DFT results

Compound; Space group; System; Functional; Result; lab value
TlIn5S7; P21/m; temperature: 900, bands: hse06, doping: 19; Boltzmann transport with scattering in proportion to the density of states (r2SCAN's bands fitted to HSE06's, with spin-orbit coupling); "n-type Seebeck coefficient S (10¹⁹ cm⁻³, 900 K, DOS-proportional scattering) -311 μV K⁻¹; Seebeck coefficient at 900 K and a hole concentration of 10¹⁹ cm⁻³ (scattering rate proportional to the DOS) 299 μV K⁻¹"; -
monoclinic LiTiF5; C2/c; -; r2SCAN+U; bulk modulus B0 22 GPa; -
orthorhombic Ag5Al3; Amm2; -; r2SCAN, for the best-conducting or the mean polarisation; lowest plasmon energy for the electric field along the most conductive direction or averaged over directions 11.57 eV; -
monoclinic Ga2Si2O7; P2_1/c; -; r2SCAN+rVV10; formation energy from the elements -2.6 eV/atom; -
orthorhombic Ca5Al2Bi6; Pbam; (100) surface plane; r2SCAN; E_vac − EF 3.6 eV; -
Ag2ZrTe3; C2/m; -; r2SCAN; bulk modulus B0 36 GPa; -
rhombohedral Li3Pd2Ga3; R3m; -; r2SCAN; net magnetization 0.0 Bohr magnetons per atom; -
orthorhombic AgMg2InS4; Pmn2_1; temperature: 300; r2SCAN+rVV10; lattice thermal conductivity along the c axis at 300 K (BTE, r2SCAN) 2.22 W m-1 K-1; -
Bi2NiMnO6; C2/c; -; Boltzmann equation in r2SCAN+U; "coherence fraction κC/κL at 300 K (r2SCAN+U, BTE) 18.79 %; mean phonon Γ/ω at 300 K (r2SCAN+U BTE) 3.41 %"; -
ScNbO4; C2/m; -; r2SCAN; formation energy from the elements -3.3 eV/atom; -
V6Fe7; R-3m; -; r2SCAN, from the optical spectrum; intraband plasma energy ħω_p 2.36 eV; -
tetragonal Hg2CdZnS4; I-42m; -; an optimally tuned hybrid with spin-orbit coupling; computed band gap 1.7 eV; -
Pd8Ge; I4/mmm; -; r2SCAN+rVV10; computed band gap 0.0 eV; -
Sn2Sb2Te5; P-3m1; (0001) surface; r2SCAN; γ_surf 0.0 J/m2; -
YVO3; Pnma; bands: r2scan, kelvin: 600; r2SCAN+DMFT on the frontier bands at 600 K, paramagnetic; "PM-phase bandgap Eg with the frontier bands treated in DMFT 1.7 eV; single-axis long-lived local moment of the paramagnetic phase with the frontier bands treated in DMFT 2 μ_B"; YVO3 (perovskite, Pnma): band gap = 1.7 eV (single crystal, RIXS at O K edge)
tetragonal TiZn2Ge; P4/mmm; -; isotropic Eliashberg theory in r2SCAN; r2SCAN superconducting transition temperature from isotropic Eliashberg theory including any spin-orbit correction 0.0 K; -